{"compound": "tungstenite (WS2)", "space_group": "P63/mmc", "system": "uniaxial [11-20] strain of +1.5%", "expt.": "unstrained WS2 (P63/mmc): volume = 17.68 Å³/atom (diffraction)", "method": "rev-vdW-DF2", "mean atomic volume [Å3/atom]": 18}
{"compound": "monoclinic Cu2 S2 Sc2 Se1 Te1", "space_group": "Cm", "method": "r2SCAN", "directional harmonic mean hole mass ⟨1/m_h*⟩⁻¹ [m_e]": 0.304, "Γ-point frequency of the computational cell's topmost phonon branch [cm^-1]": 311.4, "formation energy referenced to the C2/m phases of ScCuSSe and ScCuSTe [meV atom⁻¹]": 12.54}
{"compound": "Ru2CoAl3", "space_group": "P4/mmm", "method": "HSE06", "mean atomic volume [Å3/atom]": 13}
{"compound": "trigonal lanthanum yttrium gallium silicide (LaYGa2Si2)", "space_group": "P-3m1", "method": "MS2", "remark": "doubtful: it includes the strain energy of another functional's geometry", "ΔE_f [eV atom⁻¹]": -0.6}
{"compound": "hexagonal Ba-Bi compound BaBi", "space_group": "P-62m", "method": "PBEsol", "C44 [GPa]": 18.64, "polycrystalline Poisson's ratio ν (Hill average)": 0.301, "longitudinal acoustic velocity (polycrystalline average) [km/s]": 2.647, "isotropic aggregate V_S [km/s]": 1.412, "θ_D from the mean sound velocity [K]": 133.1}
{"compound": "trigonal Al3 As6 Ga2 Sb1", "space_group": "P3m1", "method": "HSE06", "ΔE_f [eV atom⁻¹]": -0.4}
{"compound": "In4NAs2P", "space_group": "R3m", "method": "r2SCAN+rVV10", "remark": "doubtful: it includes the strain energy of another functional's geometry", "ΔE_f [eV atom⁻¹]": -0.1}
{"compound": "cubic scandium tungsten oxide (Sc3WO)", "space_group": "Pm-3m", "method": "SCAN+rVV10", "mean atomic volume [Å3/atom]": 16}